Calculated properties

Q: What does DSH give for monoclinic Cd3PbSeS3 [Cm]?
A: The calculated band gap is 2.64 eV.

Q: What does GGA-PBEsol give for vacancy-ordered double perovskite SnCs2Br6 [Fm-3m]?
A: The calculated band gap is 1.26 eV.

Q: What does SCAN give for ThCr2Si2-type Co2ScSi2?
A: The volume is 13.2 Å³ per atom.

Task: estimate the GGA-PBEsol result for monoclinic GaPrSe2 [Pm].
Answer: mean distance from the Pr site to its 9 nearest neighbours 3.031 Å

Q: What does GGA-PBEsol give for NbW4Mo [C2/m] (+1.5% uniaxial strain along [010])?
A: The density of states within about 0.2 eV of the Fermi level is 0.404 states/eV per atom, the energy relative to the unstrained cell is 3.722 meV/atom and the uniaxial stress, positive in tension is 4.986 GPa.

Q: What does HSE12s give for K2NaLiSSe [Pmm2]?
A: The calculated band gap is 3.50 eV.

Task: estimate the CAM-B3LYP result for AgLiZnTe2 [P3m1].
Answer: calculated smallest direct gap 3.894 eV

Q: What does SevenNet-l3i5 (machine-learned potential) give for K3O4F [I4/mmm]?
A: The lowest optical phonon at the zone centre (negative if imaginary) is 34.49 cm⁻¹.

Task: estimate the r²SCAN result for hexagonal Zr4C2SbTe [P-6m2].
Answer: resistivity from phonons at 300 K (in the basal plane) 31.12 μΩ cm, resistivity from phonons at 300 K (along c) 61.54 μΩ cm, electron-phonon coupling constant λ 0.571 and electrons' mean free path at 300 K 6.356 nm

Experimentally, unstrained SnZnCu2S4 (kesterite, I-4) has a = 5.424, c = 10.861 Å and a density of 4.564 g/cm³ (300 K, X-ray).
Q: What does HSE06 give for tetragonal SnZnCu2S4 [I-4] (+3% uniaxial deformation along [001])?
A: The lattice constant a is 5.392 Å, the lattice constant c is 11.20 Å, the density is 4.481 g/cm³, the mean distance to the nearest neighbour is 2.352 Å, the shortest distance from Cu to its first shell of neighbours is 2.338 Å and the longest distance from Cu to its first shell of neighbours is 2.341 Å.

Q: What does r²SCAN give for orthorhombic KCN [Pmmn]?
A: The volume is 22.5 Å³ per atom.

Task: estimate the r²SCAN result for hexagonal La2KCsO4 [P-6m2].
Answer: calculated band gap 3.55 eV

Q: What does PET-OMat-S (machine-learned potential) give for RhIr7 [Fm-3m]?
A: The longitudinal speed of sound in a polycrystal is 5.346 km/s, the transverse speed of sound in a polycrystal is 3.127 km/s and the elastic Debye temperature is 423.9 K.

Task: estimate the MACE-MPA-0 (machine-learned potential) result for Nb5Mo [Cmmm].
Answer: formation energy -0.04 eV per atom

As measured, unstrained VTe2 (C2/m) has a volume of 24.47 Å³/atom (diffraction).
Q: What does rVV10 give for 1T-VTe2 (under biaxial strain of -3% in the (0001) plane)?
A: The volume is 26.2 Å³ per atom.

Task: estimate the GGA-PBEsol result for rhombohedral Al2Ga2As3P [R3m].
Answer: lowest optical phonon at the zone centre (negative if imaginary) 53.59 cm⁻¹, mean lattice thermal conductivity at 300 K 30.80 W/(m K), lattice thermal conductivity across the c axis at 300 K 35.05 W/(m K) and mean lattice thermal conductivity at 300 K with a single isotope of each element 31.22 W/(m K)

Q: What does r²SCAN give for cubic InSc3N4 [Pm-3m]?
A: The volume is 11.8 Å³ per atom.

Q: What does r2SCAN+SOC give for monoclinic YGe [P2_1/m]?
A: The volume is 22.7 Å³ per atom.

Task: estimate the r²SCAN result for orthorhombic Al7Cu [Fmmm] (in the AgAl7 lattice).
Answer: density of states within about 0.2 eV of the Fermi level 0.336 states/eV per atom

Q: What does GGA-PBEsol give for trigonal In4N3Sb [P3m1] (remark: without LO-TO splitting)?
A: The highest zone-center phonon frequency is 582 cm⁻¹.

Q: What does GGA-PBEsol give for monoclinic Al4GaInP2Sb4 [Cm] (remark: doubtful)?
A: The static dielectric constant is 14.3.

Task: estimate the GGA-PBEsol result for InGaAl4As6 [P3m1].
Answer: transverse speed of sound in a polycrystal 2.879 km/s and elastic Debye temperature 332.6 K

Q: What does GGA-PBEsol give for orthorhombic CsHO [Cmc2_1]?
A: The lattice constant a is 4.301 Å, the lattice constant b is 11.12 Å, the lattice constant c is 4.389 Å, the density is 4.744 g/cm³, the mean distance to the nearest neighbour is 1.632 Å and the mean distance from Cs to its 11 nearest neighbours is 3.080 Å.

Q: What does HSE06 give for tetragonal BeCN2 [I-4m2] (under biaxial strain of +4.5% in the (001) plane, other dimensions fixed)?
A: The calculated band gap is 5.23 eV.

Task: estimate the GGA-PBEsol result for Mg4Au4GaSn3 [P-43m].
Answer: lowest optical phonon at the zone centre (negative if imaginary) 62.45 cm⁻¹

Task: estimate the optPBE-vdW result for monoclinic Sn4SeS5 [Pm].
Answer: density of states within about 0.4 eV of the Fermi level 0.432 states/eV per atom and energy of mixing from Sn2Se3 and Sn2S3 in the R-3m structure -1.108 meV/atom

Q: What does BLYP give for cubic Ag3PSe4 [P-43m]?
A: The density of states within about 0.2 eV of the Fermi level is 0.211 states/eV per atom.

Q: What does PET-OMAD-S (machine-learned potential) give for hexagonal GaAgZr [P-6m2]?
A: The elastic constant C44 is 50.48 GPa, the Poisson's ratio (Hill average) is 0.310, the longitudinal speed of sound in a polycrystal is 4.511 km/s, the transverse speed of sound in a polycrystal is 2.367 km/s and the elastic Debye temperature is 301.9 K.

Task: estimate the HSE06 result for tetragonal Pd3ScZn2 [P4/mmm] (remark: doubtful: it includes the strain energy of another functional's geometry).
Answer: formation energy -0.85 eV per atom

Task: estimate the r2SCAN+D4+SOC result for monoclinic Cd2Si2PSbAs2 [C2] (+2% [010] uniaxial strain, lateral dimensions fixed).
Answer: energy relative to the unstrained cell 3.078 meV/atom and uniaxial stress, positive in tension 2.005 GPa

Q: What does HSE12s give for zinc-blende SiGe [F-43m]?
A: The volume is 21.3 Å³ per atom.

Task: estimate the GGA-PBEsol result for hexagonal NiHf6Ge2 [P-62m].
Answer: bulk modulus 140 GPa